Calculated properties

Compound  Symmetry  System  Theory  Remark  Result  experiment
Si2CGe(11-20) surface  P3m1  d_slab = 5.1 Å  DFT-PBEsol  -  E_surf 0.74 J m⁻²  -
WSiC2  P63mc  neutral C vacancy (next to 3 Si and 1 W), 32-atom supercell, elemental reference states  DFT-PBE  -  defect formation enthalpy ΔHf 1.35 eV  -
monoclinic ZrO2  -  neutral Zr interstitial, supercell of 24 atoms, under oxygen-rich conditions  DFT-PBE  -  defect formation enthalpy ΔHf 14.33 eV  -
Si(110) surface  C2/m  film thickness: 6.5 Å, termination: H  DFT-r2SCAN  -  electron affinity 3.00 eV  -
InGa5N6  P3m1  Pb dopant on a Ga site (site 1 of 5), 1 of 15 replaced  DFT-HSE06  doubtful  total magnetization of the cell 0.500 Bohr magnetons; largest on-site spin moment 0.085 Bohr magnetons  -
TiGe2O6(001) surface  C2  d_slab = 17.3 Å  DFT (LDA)  -  ionization potential (IP) 8.50 eV  -
C54 TiSi2  Fddd  (001) surface, 4.2 Å film  DFT-PBE  -  WF 4.04 eV  TiSi2 (Fddd): work function 3.95 eV
PbBa(010) surface  Cmcm  d_slab = 12.9 Å  PW91  -  WF 2.06 eV  -
ZnGe2SiTe2  R3m  neutral Te-on-Zn antisite, 24-atom supercell, elemental reference states  DFT (LDA)  doubtful: it includes the strain energy of another functional's geometry  defect formation enthalpy ΔHf 0.98 eV  -
WSSe  C2/m  two-dimensional crystal, number of layers: 1  HSE06@PBE  -  calculated lowest direct band-gap energy E_dir 2.224 eV  WSSe (alloy, P63/mmc): optical gap 1.77 eV (1 layer, micro-photoluminescence peak)
SnNbS2Se2  Cm  -  r2SCAN+rVV10  -  D(E) averaged from about 0.2 eV below to about 0.2 eV above EF 0.387 states/eV per atom  -
InGaAsBi(11-20) surface  R3m  d_slab = 13.2 Å  DFT-PBEsol  -  calculated energy band gap 0.28 eV  -
MoWSSe3  Pmn21  neutral Mo-on-S antisite, calculated in a cell of 24 atoms  rVV10  -  mean outward NN displacement Δr around the defect -0.045 Å; maximum change in position of a host atom 0.075 Å  -
Sr2PdO3  Immm  (010) surface, 7.9 Å film  DFT-HSE06  -  electron affinity 2.66 eV  -
Sn2GeSi7C2  Cm  -  PBEsol+D3(BJ)  doubtful: it includes the strain energy of another functional's geometry  mixing energy relative to Ge3Si7C2 and Sn3Si7C2 in the Cm structure 48.99 meV/atom  -
Cr2CdSe4 spinel  -  -  LDA (VWN)  -  largest on-site spin moment 2.820 Bohr magnetons  -
NaCl-type BaS(110) surface  -  d_slab = 6.8 Å  PBE0@PBE  -  electron affinity 1.61 eV  BaS (cubic, Fm-3m): electron affinity 0.84 eV (800 K)
ordered Mg0.5Zn0.5O  P4/mmm  -  DFT-PBE  -  volume 9.9 A^3/atom  -
3R-InSe  -  two-dimensional crystal, number of layers: 1  r2SCAN+D3(BJ)  -  electron affinity 4.25 eV  InSe (layered, R3m): electron affinity 4.45 eV (few layers)
AlHf3N  Cmcm  Cl dopant on a N site, 1 of 6 replaced  DFT-PBEsol  -  substitutional energy 3.31 eV  -
InPd2La  P63/mmc  Sr dopant on a La site, 1 of 8 replaced  PET-OMat-S (machine-learned potential)  -  substitutional energy 0.71 eV  -
ZnHgCdTe3  Cm  -  MACE-MPA-0 (machine-learned potential)  -  lowest optical phonon frequency at Γ (imaginary shown as negative) 31.06 cm^-1  -
ordered Ge0.25Si0.75O2  C2  Sn dopant on a Si site (site 1 of 2), 1 of 6 replaced  DFT-PBEsol  -  substitutional energy 4.78 eV  -
TiMg2GeO6  R3  Bi dopant on a Ti site, 1 of 4 replaced  DFT-r2SCAN  -  total magnetization of the cell 1 Bohr magnetons; largest on-site spin moment 0.179 Bohr magnetons  -